SC16 aluminum arsenide by PBEsol → elastic stiffness coefficient c44 44.04 GPa
scandium indium aluminum oxide (ScIn2AlO6) (Cm), +2% (010) biaxial strain by SevenNet-0+D3(BJ) (machine-learned potential) → V/N 12 Å^3/atom
CsCl-type CoFe, at 12 GPa by LDA (VWN) → density of states within about 0.2 eV of the Fermi energy 0.829 states/eV per atom, spin polarization ratio near the Fermi energy -69.11 %, maximum atom-resolved spin moment 2.591 μ_B; vs expt.: CoFe (Pm-3m) at ambient pressure: ordered moment = 2.9 μB (for Fe, ordered alloy, neutron diffraction and magnetometer)
titanium gallium chloride (TiGaCl6) (R3) by LDA → E_f -1.6 eV/atom
W2TeO9 (Cmmm), [100]–[001] shear strain: +4.5% by HSE06@PBE → calculated E_gap 2.2 eV
hafnium tin oxide (HfSnO4) (P2_12_12) by PBEsol → electron effective mass 0.37 m_0
LaMn2SbBi (P3m1) by LDA → crystallographic density Dx 7.881 g/cc, mean nearest-neighbour (NN) spacing 2.696 Å, unit-cell edge length a 4.399 Å, unit-cell edge length c 7.286 Å, mean distance between the lanthanum site and the 6 closest atoms 3.205 Å
HfVSe2Te2, isolated sheet by HSE06 (remark: doubtful: this k-mesh is coarse for a metal) → workfunction 5.8 eV
2H-tin(IV) sulfide (P-3m1) by r2SCAN+D3(BJ)-ATM (remark: without LO-TO splitting) → maximum zone-center phonon frequency (no LO-TO splitting) 345 cm-1; vs expt.: highest zone-centre phonon = 339 cm⁻¹ (single crystal, room-temperature far-infrared reflectivity)
intermetallic Cr3CuZn4 (Im-3m) by PBEsol → calculated E_gap 0.0 eV
NbP (niobium phosphide) (I4_1md) by PET-OMAD-S (machine-learned potential) → compression modulus 177 GPa; vs expt.: bulk modulus = 207 GPa (synchrotron XRD in a diamond anvil cell)
ordered CoGe0.25Si0.75 (R3), under uniaxial strain of +2% in the [11-20] direction, other dimensions fixed by r²SCAN → strain energy per atom 4.927 meV per atom, uniaxial normal stress (compression negative) 7.138 GPa
WC-type zirconium monotelluride, under biaxial strain of +1.5% in the (0001) plane, other dimensions fixed by revPBE (remark: doubtful) → density of states within about 0.2 eV of the Fermi energy 0.180 states/eV per atom
intermetallic Li2PtZn (P4/mmm) by SevenNet-l3i5 (machine-learned potential) → elastic stiffness coefficient c11 32.71 GPa, elastic stiffness coefficient c12 62.48 GPa, elastic stiffness coefficient c13 57.52 GPa, elastic stiffness coefficient c33 194.6 GPa, elastic stiffness coefficient c44 32.26 GPa
W3S4Se2, sheet, +1.5% uniaxial strain along a shortest lattice vector by PET-OMAD-S (machine-learned potential) → strain energy per atom 2.791 meV per atom, σ2D (uniaxial, tensile positive) 1.940 N/m
Ba3ZrTi2O9 (P4mm), at 10 GPa by PBE0 → calculated E_gap 4.1 eV
intermetallic Mo2PtNi (Pmmm) by vdW-DF-cx → E_f -0.2 eV/atom
titanium tantalum oxide (TiTaO4) (Cmmm) by PBEsol → V/N 11 Å^3/atom
Li2PbWO6 (P4/m), on the lattice of Li2GeWO6 by PBEsol (remark: doubtful) → directional harmonic mean hole mass ⟨1/mh*⟩⁻¹ 1.248 m_0
intermetallic Cu2AuSn (Fm-3m) by PBEsol → density of states within about 0.2 eV of the Fermi energy 0.278 states/eV per atom, mean carrier speed at the Fermi energy 10.47 10⁵ m/s
wurtzite LiF (P63mc), +2% biaxial strain in the (11-20) plane by PBEsol → calculated E_gap 7.5 eV; vs expt.: unstrained LiF (Fm-3m): band gap = 14.2 eV (single crystal, direct)
rutile WO2 (P42/mnm) by PBE → V/N 11 Å^3/atom; vs expt.: WO2 (P21/c): volume = 11.09 Å³/atom (diffraction)
scandium aluminum carbide (ScAl3C3) (P6_3/mmc), under uniaxial strain of +1% in the [0001] direction by PBEsol → min. optical phonon freq. at Γ (imag. as negative) 76.21 cm-1
ordered Zr0.4Ti0.6N (R-3m), under biaxial strain of +1% in the (0001) plane, other dimensions fixed by PBE → density of states within about 0.2 eV of the Fermi energy 0.418 states/eV per atom, strain energy per atom 3.592 meV per atom, mean in-plane stress σ∥ (positive = tensile) 5.592 GPa